Calculated properties

When SiGe cluster model Si(GeH3)(OH)2-H undergoing Si-H oxidation by H2O2 in water (3 further explicit waters, etchant at 1 mol/L, multistep oxidation) is calculated with r2SCAN-D4/SMD//B3LYP-D4 (remark: this method missed its lab check), the Δ‡G at 25 °C (greatest increase from the reactants or any preceding local minimum) is 62.7 kJ/mol and the per-bond log10 TST rate (rate in s⁻¹) for 1 M etchant at T = 25 °C is 1.8.

We ran DD-PBE0 on HSE06 geometries on an oxygen divacancy in α-quartz silicon dioxide (P3221) (charge -1, spin 1/2, about C2 symmetry, nucleus: O with 2 Si at 1.59 to 1.66 Å, 3.27 Å from the atom with the most spin, mean of 2 alike) and found that its ¹⁷O A_iso is -14.6 MHz, its oxygen-17 anisotropic hyperfine constant b, defined by A∥ = a + 2b is -1.17 MHz, its electric quadrupole interaction constant eQV_zz/h of O-17 is -5.63 MHz and its Voronoi spin population of the atom is 0.008 electrons.

In the lab, BaRu2As2 (I4/mmm) shows a = 4.152, c = 12.25 Å (ThCr2Si2-type tetragonal, 300 K, powder XRD). We ran r²SCAN on ThCr2Si2-type BaRu2As2 and found that its unit cell dimension a is 4.162 Å and its unit-cell parameter c is 12.409 Å.

When a neutral Tc atom interacting with a neutral Pt atom in vacuum (lowest electronic state found, relative to the separate atoms) is calculated with scalar-relativistic CCSD(T) (remark: not checked against measurements; lacks spin-orbit coupling, which matters here; less sure, as one determinant describes the pair poorly), the interatomic potential at 1.1 Å is 151.7 eV, the interatomic potential at 2 Å is -2.025 eV and the interatomic potential at 2.2 Å is -3.304 eV.

We ran GGA-PBEsol on Mo_5 on tetragonal W2N (β-Mo2N type), clean (001) surface (unreacted with the surface) (remark: the same calculation in r2SCAN+rVV10 missed its lab check; rests on an intact structure that is metastable against reacting with the surface; the surface is metastable, as it has a lower form) and found that its energy of the heaped or upright form less the flat-lying form is 0.16 eV.

When the reaction [C4H9S]* + Hf(NEtMe)4 → NEtMe* + [C4H9S]Hf(NEtMe)3 (Hf(NEtMe)4 = tetrakis(ethylmethylamido)hafnium) at a full inhibitor layer of butanethiol (bound by BuSH + OH* → C4H9S* + H2O; 3.3 per nm²), less one molecule per cell, on amorphous HfO2 with 6.7 OH per nm² (1.19 nm² cell, gas at 10 Pa) is calculated with transition-state theory on rev-vdW-DF2//r2SCAN+rVV10 (remark: not checked against measurements; an unconfirmed saddle; one patch of a glass that a learned potential made; the separated products may be too high; with estimated vibrations), the log10 of the net turnover frequency in s⁻¹ at 150 °C, neglecting competing reactions is -13.6, the log10 of the net turnover frequency in s⁻¹ at 250 °C, neglecting competing reactions is -12.0 and the log10 of the net turnover frequency in s⁻¹ at 350 °C, neglecting competing reactions is -11.0.

When the gas-phase dissociation CI4⁺ (rearranged) → CI3 + I⁺ is calculated with ωB97M-V//ωB97X-D3(BJ) (remark: not checked against measurements), the reaction energy for dissociation at 0 K is 2.88 eV.

We ran GGA-PBEsol on Mg2Hg (Pnma) (r2SCAN structure, axes b < a < c) and found that its Sharvin conductance per unit area through the (111) plane is 0.630 ×10¹⁵ S/m².